First-principles data

HSEsol run on IrB (space group Cmcm), (010)-plane biaxial strain: +3%, cell clamped out of plane finished: density of states within about 0.2 eV of the Fermi level = 0.071 states/eV per atom, energy relative to the unstrained cell = 41.25 meV/atom, mean in-plane stress, positive in tension = 19.10 GPa
DFT (r2SCAN) run on Ca8Rh (space group Fm-3m) (remark: doubtful) finished: density of states within about 0.2 eV of the Fermi level = 0.740 states/eV per atom
DFT-PBEsol run on La4RhCu3 (space group Pmm2) finished: density of states within about 0.2 eV of the Fermi level = 0.955 states/eV per atom, shear modulus (Hill average) = 13.61 GPa, Young's modulus (Hill average) = 37.84 GPa, Poisson's ratio (Hill average) = 0.390, longitudinal speed of sound in a polycrystal = 3.178 km/s, transverse speed of sound in a polycrystal = 1.349 km/s
DFT (r2SCAN) run on V3Cr2 (space group I4/mmm) finished: density of states within about 0.2 eV of the Fermi level = 1.163 states/eV per atom
DFT-PBEsol run on Sc2CoRh3Sn2 (space group Fmmm), uniaxial [100] strain of +1.5% finished: density of states within about 0.2 eV of the Fermi level = 0.569 states/eV per atom, energy relative to the unstrained cell = 0.966 meV/atom, uniaxial stress, positive in tension = 1.616 GPa
WC run on ScAuPd (space group P4/mmm) finished: density of states within about 0.2 eV of the Fermi level = 0.589 states/eV per atom
MS1 run on ordered MgIn0.75Ga0.25 (space group P4/mmm) finished: density of states within about 0.2 eV of the Fermi level = 0.352 states/eV per atom
DFT (r2SCAN) run on NiCo6In (space group P4/mmm) finished: density of states within about 0.2 eV of the Fermi level = 0.754 states/eV per atom, spin polarisation near the Fermi level = -60.35 %, largest spin moment on one atom = 2.014 μB, orbital moment of the most magnetic element = 0.078 μB
rev-vdW-DF2 run on Ge2Ga2S5 (space group P-3m1), biaxial ε_∥ = -2.4%, (0001) plane finished: density of states within about 0.2 eV of the Fermi level = 0.138 states/eV per atom, energy relative to the unstrained cell = 9.865 meV/atom, mean in-plane stress, positive in tension = -3.494 GPa
DFT-PBEsol run on AgPtAu6 (space group I4/mmm) finished: density of states within about 0.2 eV of the Fermi level = 0.313 states/eV per atom
MS-PBEl run on PbSnZn2Te4 (space group C2/m) finished: density of states within about 0.2 eV of the Fermi level = 0.267 states/eV per atom
r²SCAN+SOC run on YNi2B2 (space group Fddd), -2% uniaxial strain along [001] finished: density of states within about 0.2 eV of the Fermi level = 0.462 states/eV per atom
rev-vdW-DF2 run on Ge3SSe3Te2 (space group P3m1), biaxial ε_∥ = -2.4%, (0001) plane finished: density of states within about 0.2 eV of the Fermi level = 0.447 states/eV per atom, mean in-plane stress, positive in tension = -3.051 GPa
rev-vdW-DF2 run on SnZrS3Te (space group P3m1) finished: density of states within about 0.2 eV of the Fermi level = 0.327 states/eV per atom
LAK run on Ti2Ru6C (space group Fm-3m) finished: density of states within about 0.2 eV of the Fermi level = 0.762 states/eV per atom
PBEsol+SOC run on CsCo2Se2 (space group I4/mmm) finished: density of states within about 0.2 eV of the Fermi level = 0.834 states/eV per atom, largest spin moment on one atom = 0.762 μB, largest orbital moment on one atom, in size = 0.018 μB; vs expt.: ordered moment 0.52 μB (single crystal, for Co, SQUID-VSM magnetisation)
rev-vdW-DF2 run on ZrNi6Zn (space group P-6m2) finished: density of states within about 0.2 eV of the Fermi level = 1.110 states/eV per atom, spin polarisation near the Fermi level = -10.00 %, largest spin moment on one atom = 0.047 μB
DFT (LDA) run on Nb2Co3Cu (space group R-3m), -1% biaxial strain in the (10-10) plane finished: density of states within about 0.2 eV of the Fermi level = 1.356 states/eV per atom
DFT (LDA) run on MoB (space group I4_1/amd) finished: density of states within about 0.2 eV of the Fermi level = 0.320 states/eV per atom
hybrid DFT (HSE06) run on Nb4CrOsB4 (space group P4/m) finished: density of states within about 0.2 eV of the Fermi level = 0.314 states/eV per atom, shear modulus (Hill average) = 205.4 GPa, Young's modulus (Hill average) = 501.8 GPa, elastic constant C11 = 569.2 GPa, elastic constant C12 = 143.6 GPa, elastic constant C13 = 202.4 GPa
WC run on TiMoN2 (space group P-3m1) finished: density of states within about 0.2 eV of the Fermi level = 0.319 states/eV per atom
OFR2 run on CoPt6In (space group P4/mmm) (remark: not the ground state) finished: density of states within about 0.2 eV of the Fermi level = 1.042 states/eV per atom, spin polarisation near the Fermi level = -14.31 %, largest spin moment on one atom = 2.116 μB
DFT-PBEsol run on MgPd5Al2 (space group I4/mmm) (remark: doubtful: the average over energy may be far from the value at the Fermi level itself, and can even change the other way) finished: density of states within about 0.2 eV of the Fermi level = 0.343 states/eV per atom
DFT-PBEsol run on CoPd7 (space group I4/mmm) finished: density of states within about 0.2 eV of the Fermi level = 1.461 states/eV per atom, spin polarisation near the Fermi level = -46.73 %, largest spin moment on one atom = 2.115 μB, magnetocrystalline anisotropy (positive for an easy axis) = -0.011 meV/atom, magnetocrystalline anisotropy per volume (positive for an easy axis) = -0.127 MJ/m³, orbital moment of the most magnetic element = 0.123 μB